DFT results

Formula, Symmetry, Case, Theory, Calculated band gap [eV], experiment
SiSn, Pmma, -3% uniaxial strain along [010], GGA-PBEsol, 0.0, -
CaMn₂PAs, P3m1, at 8 GPa, r²SCAN+rVV10, 0.0, -
alpha-germanium(II) selenide, -, -, HSEsol, 1.1, "band gap = 1.08 eV (powder, optical reflectance)"
Ag₃NbO₄, C2/c, -, HSE, 2.3, -